Simulation summary

MoRu12 in Im-3, cubic, (001) in-plane biaxial strain of +1.5% / PET-OMat-S (machine-learned potential) / volume: 14.7 Å³/atom
Au2AgIn in I4/mmm, tetragonal / MS1 / volume: 17.8 Å³/atom
SnSiO4 in P4122 / GGA-PBEsol / volume: 22.1 Å³/atom
CrMoRu6 in P-6m2, +1% uniaxial strain along [11-20] / r²SCAN / volume: 13.6 Å³/atom
Cu2ZnSnS4 in Pmn21 / r²SCAN / volume: 19.8 Å³/atom; vs lab value: Cu2ZnSnS4 (I-4): volume 20.02 Å³/atom (293 K, diffraction)
anorpiment (arsenious sulfide) in P-1, triclinic, P = 2 GPa / PET-OMAD-S+D3(BJ) (machine-learned potential) / volume: 19.8 Å³/atom; vs lab value: As2S3 (P-1) at ambient pressure: volume 24.42 Å³/atom (diffraction)
beta-antimony dioxide / GGA-PBEsol / volume: 12.8 Å³/atom; vs lab value: volume 12.66 Å³/atom (diffraction)
MgZr2ScRu2 in P4/mmm, tetragonal / r²SCAN / volume: 18.7 Å³/atom
C6H16I2N2Pd in C2/c, monoclinic, P = 1 GPa / r²SCAN+rVV10 / volume: 10.0 Å³/atom; vs lab value: C6H16I2N2Pd (C2/c) at ambient pressure: volume 10.84 Å³/atom (100 K, diffraction)
Cd5S4Se in I4/m, tetragonal, -1% [001] uniaxial strain / vdW-DF-C09 / volume: 20.4 Å³/atom
Cd2TaN3 in C2/m, monoclinic, +0.8% [100] uniaxial strain / PET-OMAD-S (machine-learned potential) / volume: 12.4 Å³/atom
NbWSe4 in Pm, monoclinic / HSE06+D3(BJ) / volume: 19.4 Å³/atom
tristrontium dibismuthide (Sr3Bi2) in R-3, rhombohedral / HSEsol / volume: 39.0 Å³/atom
In2Ga2BAs5 in I-4m2, tetragonal / GFN1-xTB (tight binding) / volume: 22.4 Å³/atom
Ti7Nb6 in R-3m / GGA-PBEsol / volume: 17.5 Å³/atom
rock-salt TaC in Fm-3m / DFT-LDA / volume: 10.7 Å³/atom; vs lab value: volume 11.04 Å³/atom (diffraction)
CsCl-type calcium monotelluride, P = 0.5 GPa / r²SCAN50 / volume: 29.6 Å³/atom; vs lab value: CaTe (Fm-3m) at ambient pressure: volume 31.93 Å³/atom (diffraction)
Pb2SnSTe2 in I4/mmm, tetragonal, P = 4.5 GPa / HSE / volume: 29.0 Å³/atom
TaFeGa5 in P4/mmm, tetragonal / PET-OMat-S (machine-learned potential) / volume: 15.8 Å³/atom
B3Al4As6P in Imm2 / PET-OMAD-S (machine-learned potential) / volume: 18.3 Å³/atom
Cd3ZnSe2Te2 in R3m / GGA-PBEsol / volume: 29.6 Å³/atom
moganite (SiO2) in C2/c, +1.5% uniaxial strain along [100] / GGA-PBEsol / volume: 13.2 Å³/atom; vs lab value: unstrained SiO2 (C2/c): volume 12.67 Å³/atom (298 K, diffraction)
cubic CsPbCl3 in Pm-3m, -2% biaxial strain in the (001) plane / GGA-PBEsol / volume: 34.0 Å³/atom; vs lab value: unstrained CsPbCl3 (Pm-3m): volume 35.22 Å³/atom (diffraction)
dibismuth triselenide (Bi2Se3) in P31c, trigonal / GGA-PBEsol / volume: 28.6 Å³/atom; vs lab value: Bi2Se3 (R-3m): volume 28.38 Å³/atom (diffraction)